Calculated properties

Cu6InAl [P-6m2]; rMS-RPBEl; density of states within about 0.2 eV of the Fermi level: 0.320 states/eV per atom
Co4In3Ge [Pmmm]; r2SCAN meta-GGA; volume: 14.3 Å³/atom
WC-type molybdenum phosphide; r2SCAN meta-GGA; resistivity at 300 K: 11.1 μΩ cm
RbIrS2 [R-3m]; WC; hole mass (harmonic mean over directions): 0.809 m_e
Zn4SbPN6 [Cm]; DFT (PBEsol) (remark: without LO-TO splitting); highest zone-center phonon: 891 cm-1
GaBAs2 [P-4m2]; PBE0-1/3; computed smallest direct gap: 2.610 eV
Tl2LiYI6 [Fm-3m]; N12 (remark: doubtful); electron effective mass: 0.42 m_e
NbAu [Cmme]; r²SCAN+SOC; volume: 17.6 Å³/atom
ordered Ba1.5Sr0.5N2Br [P1], in the Ba3SrN4I2 lattice; HSE06 hybrid DFT; density of states within about 0.2 eV of the Fermi level: 0.152 states/eV per atom
Ti3AuN [Pm-3m], +3% biaxial strain in the (001) plane; PET-OMat-S (machine-learned potential); energy relative to the unstrained cell: 23.92 meV/atom; mean in-plane stress, positive in tension: 8.582 GPa
TiNbPt6 [P4/mmm]; vdW-DF-C09; volume: 15.2 Å³/atom
Ti2SnO6 [P-31m]; DFT (PBEsol); elastic constant C33: 276.1 GPa; elastic constant C44: 123.6 GPa; Poisson's ratio (Hill average): 0.275; longitudinal speed of sound in a polycrystal: 8.200 km/s; transverse speed of sound in a polycrystal: 4.568 km/s; elastic Debye temperature: 686.7 K
Sc4Te3SeS3 [C2]; r2SCAN meta-GGA; hole mass (harmonic mean over directions): 0.458 m_e
SrRuTeO6 [P312]; r²SCAN+D3(BJ); largest spin moment on one atom: 1.297 μB
wurtzite beryllium oxide [P6_3mc]; HSE06 hybrid DFT; computed band gap: 9.57 eV [lab value: band gap = 10.59 eV (ground-state structure, not zinc-blende; at Γ)]
Pt4Pd3Si [I4/mmm]; r²SCAN+D3(BJ)-ATM+SOC; volume: 14.6 Å³/atom
Cs2SrHgCl6 [Fm-3m]; PET-MAD-S 1.6+D3(BJ) (machine-learned potential) (remark: without LO-TO splitting); highest zone-center phonon: 287 cm-1
orthorhombic ruthenium diboride, ε_biax = +0.5% in the (100) plane; HSE06 hybrid DFT; lowest optical phonon at the zone centre (negative if imaginary): 151.2 cm⁻¹
BaZrN2 [P4/nmm]; MS0; computed band gap: 1.48 eV [lab value: band gap = 1.97 eV (polycrystal, optical absorption edge)]
Hf3Ru2Pt [P4/mmm]; PET-OMat-S (machine-learned potential); lowest optical phonon at the zone centre (negative if imaginary): 54.50 cm⁻¹
NiAlP [F-43m]; r²SCAN-L; density of states within about 0.2 eV of the Fermi level: 0.170 states/eV per atom; mean Fermi velocity: 4.566 10⁵ m/s
La2Ru2Zn [Immm]; MACE-MPA-0 (machine-learned potential); volume: 21.9 Å³/atom
ordered Al2Se1.5S1.5 [Cm], +0.5% strain applied along the [001] axis; r²SCAN+D3(BJ); computed smallest direct gap: 2.032 eV
Sr2AgAl [C2]; r2SCAN meta-GGA; lattice constant a: 5.053 Å; lattice constant b: 11.40 Å; lattice constant c: 4.574 Å; density: 3.908 g/cm³; mean distance to the nearest neighbour: 2.993 Å; mean distance from Al to its 2 nearest neighbours: 2.597 Å
ordered Sn0.25Ge0.75S2 [P-4]; HSE06 hybrid DFT; computed smallest direct gap: 3.396 eV
LiHfIrGe [F-43m], +3% shear, axes [001] and [110]; B3PW91; computed band gap: 2.13 eV
ordered Ba0.5Ca0.5AgTeF [P4mm]; r2SCAN meta-GGA (remark: without LO-TO splitting); highest zone-center phonon: 261 cm-1
Mo2PtCu [Pmm2]; optPBE-vdW; volume: 14.9 Å³/atom
Rb2NaInICl3 [Pm]; GW (G0W0 from r²SCAN); computed band gap: 5.53 eV
La2Al2O2Se3S [Pmc21], on the lattice of La2Ga2O2Se3S; HSE06 hybrid DFT; computed smallest direct gap: 2.545 eV
BaTa2O6 [P4/mmm]; MACE-MPA-0 (machine-learned potential); volume: 14.6 Å³/atom
La3ScSe4O4 [C2]; r2SCAN meta-GGA; highest zone-centre vibration of the computed cell: 515.8 cm⁻¹